Computed values

Task: estimate the PET-OMat-S (machine-learned potential) result for NaLiNb₂O₆ [#146].
Answer: volume 12.0 Å³/atom

Q: What does SevenNet-0 (machine-learned potential) give for Mo₃TaCo₁₂ [#166]?
A: The elastic constant C44 is 58.79 GPa.

Q: What does LAK give for ordered Ta₀.₅Nb₀.₅P [#25]?
A: The density of states within about 0.2 eV of the Fermi level is 0.155 states/eV per atom.

Q: What does SCAN give for NbWMo [#156] (biaxially strained by -3% in the (0001) plane)?
A: The mean Fermi velocity is 7.731 10⁵ m/s, the energy relative to the unstrained cell is 27.76 meV/atom and the mean in-plane stress, positive in tension is -9.396 GPa.

Q: What does DFT (PBE) give for TiGeSi [#22] (+3% axial strain along [001] at fixed cross-section) (remark: doubtful)?
A: The energy relative to the unstrained cell is 13.92 meV/atom.

Q: What does DFT (PBEsol) give for BaTiGa₄ [#191]?
A: The volume is 21.1 Å³/atom.

Q: What does DFT (r2SCAN) give for MgCd₂CoO₄ [#156] (remark: not the ground state; doubtful: it includes the strain energy of another functional's geometry)?
A: The energy of formation is -1.51 eV/atom.

Q: What does DFT (LDA) give for VNbSiN [#160]?
A: The density of states within about 0.2 eV of the Fermi level is 0.952 states/eV per atom and the mean Fermi velocity is 2.962 10⁵ m/s.

Q: What does DFT (PBEsol) give for cubic indium(III) nitride (pressurized to 3 GPa)?
A: The volume is 15.1 Å³/atom.
As measured, InN (P63mc) at ambient pressure has a volume of 15.39 Å³/atom (diffraction).

Task: estimate the DFT (LDA) result for ordered InSe₀.₅S₀.₅ [#6] (biaxially strained by -1.2% in the (001) plane).
Answer: mean electron mass 0.09 m_e

Task: estimate the DFT (PBE) result for ordered KBa₁.₅Sr₁.₅ [#160].
Answer: volume 62.7 Å³/atom

Q: What does DFT (PBE) give for ordered PtGe₀.₅Si₀.₅ [#123] (remark: doubtful)?
A: The lattice constant a is 3.016 Å and the lattice constant c is 6.966 Å.

Task: estimate the LAK result for a nanosheet of Sb₂OS₂ (antimony oxysulfide).
Answer: ionization energy 5.56 eV

Q: What does DFT (PBEsol) give for LiInBiCl [#187] (remark: doubtful)?
A: The density of states within about 0.2 eV of the Fermi level is 0.894 states/eV per atom.

Q: What does GLLB-SC give for CuGaPCl [#24] (remark: doubtful)?
A: The mean electron mass is 0.23 m_e.

Task: estimate the DFT (PBEsol) result for cubic potassium hexachlorotellurate(IV) [#225] (pressurized to 1 GPa).
Answer: calculated band gap 2.26 eV